1. NaSbN₂ in R3̄m: HSE06 theoretical band gap 2.9 eV
2. LiAsF6 in R-3: PBE volume 13 Å^3/atom
3. Cs2SrHgF6 in Fm-3m: r2SCAN mass per unit volume 5.43 g cm⁻³, E_compound − E_competing phases 25 meV/atom, E_coh 3.82 eV per atom
4. sulvanite NbCu₃Te₄ in P4̄3m: r2SCAN ΔEf -0.4 eV per atom
5. KMn2Sb2 in I4/mmm: r2SCAN magnetization M 0.0 μB per atom
6. RhFe₅N₄ in P4̄m2: r2SCAN volume 11 Å^3/atom
7. Al₂HgTe₄ in I4̄: HSEsol volume 32 Å^3/atom
8. CdLaSi in P6̄m2: r2SCAN mass per unit volume 6.14 g cm⁻³, E_compound − E_competing phases 65 meV/atom, E_coh 3.79 eV per atom, density of states at the Fermi energy 0.55 per eV per atom
9. ReNd₂O₅ in I4/m: PET-OMat corrected by r2SCAN average coefficient of linear thermal expansion between 300 K and 1200 K from MD simulations using a DFT-corrected machine-learning potential 11.6 ×10⁻⁶ K⁻¹, magnitude of the mean CLTE, 300 K to 1200 K 11.6 ×10⁻⁶ K⁻¹, thermal expansion anisotropy (max − min over the cell axes) from 300 K to 1200 K in MD with a DFT-corrected potential 3.6 ×10⁻⁶ K⁻¹
10. VUO₅ in Pma2: r2SCAN+rVV10 average discharge voltage to a 0.05 V cutoff vs. Li metal 0.88 V, lithium storage capacity with a lower cutoff voltage of 0.05 V 726 mAh/g, volume expansion on discharge to 0.05 V vs. Li metal 65 %
11. ReGdO₄I₂ in I4̄m2: r2SCAN+rVV10 magnetization M 0.0 μB per atom
12. BeMgK₂P₂ in Ibam: HSE06 theoretical band gap 2.4 eV
13. Au₂SrGe₂ in I4/mmm: PBE magnetization M 0.0 μB per atom
14. double perovskite IrLa₂LiO₆: PBE volume 13 Å^3/atom; vs measured: volume = 12.29 Å³/atom (diffraction)
15. RhO₂H in R3m: r2SCAN+D4 mass per unit volume 6.14 g cm⁻³, E_compound − E_competing phases 58 meV/atom
16. Rb4Ni2O7 in P-3m1: r2SCAN mass per unit volume 4.01 g cm⁻³, E_coh 3.47 eV per atom
17. Ni₂Cs₃O₅ in C2/m: r2SCAN+U maximum local moment m_max 1.81 Bohr magnetons, saturation magnetic polarisation Js 0.00 T, magnetic energy difference ΔE = E_other − EFM (lowest-energy other order) -49 meV per magnetic atom
18. CsN₃ in C2/m: G₀W₀@r2SCAN theoretical direct–fundamental quasiparticle gap difference (G₀W₀, electron–hole interaction neglected) 0.18 eV
19. Li₂CO₃ in P4₂mc: HSE06 theoretical smallest direct gap 6.93 eV; vs measured: Li2CO3 (C2/c): optical gap = 7.5 eV (roughly, between 7.1 and 7.6 eV by the onset's assumed shape, at 295 K, by reflection electron energy loss spectroscopy)
20. Fe₂CaF₆ in Fddd: r2SCAN+U volume 14 Å^3/atom
21. Fe₁₇Hf₂ in R3̄m: r2SCAN ΔEf 0.0 eV per atom
22. Tc₂BaSb₂ in I4/mmm: r2SCAN+rVV10 (remark: the magnetic order is undecided) magnetization M 0.0 μB per atom
23. CrBaCsF₆ in P6₃mc: r2SCAN+U ΔEf -3.5 eV per atom
24. Tl₃NaTe₄ in I422: HSE06 with spin-orbit coupling HSE06 band-gap energy (SOC included) 0.60 eV, valence-band-edge spin splitting calculated with HSE06 6 meV, HSE06 spin-splitting energy ΔE at the CBM 94 meV, valence-band-edge valley splitting calculated with HSE06 6 meV, Eg^dir − Eg (HSE06+SOC) 0.13 eV